Compound; Space group; System; Theory; Remark; Result; experiment
trigonal Ba3Se2Te; No. 164; -; PET-OMat-S+D3(BJ) (machine-learned potential); without LO-TO splitting; highest optical phonon frequency at Γ 148 cm⁻¹; -
TiSi2-type TiGe2; -; under biaxial strain of -1% in the (100) plane; MS-PBEl; -; calculated energy band gap 0.00 eV; unstrained TiGe2 (Fddd): band gap = 0 eV (metallic, no gap)
hexagonal Sr2Ag2PAs; No. 187; -; DFT-r2SCAN; without LO-TO splitting; highest optical phonon frequency at Γ 215 cm⁻¹; -
monoclinic BaSr2CaSeS3; No. 6; -; optB88-vdW; -; ΔH_f -2.46 eV atom⁻¹; -
triclinic CdZnSi2SbP3; No. 1; at p = 8 GPa; DFT-PBEsol; -; calculated minimum direct band gap 0.749 eV; -
orthorhombic AlSn3Cu2; No. 42; ε_[010] = -2.4%, uniaxial; MACE-MPA-0 (machine-learned potential); -; average volume per atom 19.8 A^3/atom; -
orthorhombic HfTiC2; No. 59; -; DFT-PBEsol; -; K_0 254 GPa; -
triclinic CdAlGaSe3Te; No. 1; under biaxial strain of -1.5% in the (100) plane; DFT-PBEsol; -; "lowest Γ-point phonon frequency excluding acoustic modes (imaginary reported as negative) 56.54 cm⁻¹; direction-averaged optical dielectric constant 7.733; long-wavelength refractive index n_∞ averaged over polarisation directions 2.781"; -
L21 TiPd2In; -; -; DFT (LDA); -; average volume per atom 15.6 A^3/atom; -
cubic Li2PtAl; No. 216; -; DFT-r2SCAN; -; average volume per atom 13.6 A^3/atom; volume = 13.47 Å³/atom (diffraction)
K2ZnS2; Ibam; -; DFT-r2SCAN; -; calculated energy band gap 3.29 eV; band gap = 3.9 eV (powder, diffuse reflectance)
Sr2AuBiO6; C2/m; -0.8% biaxial strain in the (010) plane; MACE-MPA-0+D3(BJ) (machine-learned potential); -; "ΔE vs. the undeformed cell 0.850 meV atom⁻¹; average of the two in-plane principal stresses (tension taken as positive) -1.132 GPa"; -
Rh2O3(II)-type Ga2O3; -; ε_[001] = -2%, uniaxial; rev-vdW-DF2; -; calculated minimum direct band gap 2.641 eV; unstrained Ga2O3 (β, C2/m): smallest direct gap = 4.9 eV (ARPES)
orthorhombic CoRh2Ni3Zn6; No. 71; -; SOGGA; -; ΔH_f -0.27 eV atom⁻¹; -
Pd2CuSn4; R-3m; -1.6% biaxial strain in the (10-10) plane; MACE-MPA-0 (machine-learned potential); -; average volume per atom 21.4 A^3/atom; -
monoclinic Ag2CO3; -; at p = 5 GPa; CAM-B3LYP; without LO-TO splitting; highest optical phonon frequency at Γ 1602 cm⁻¹; -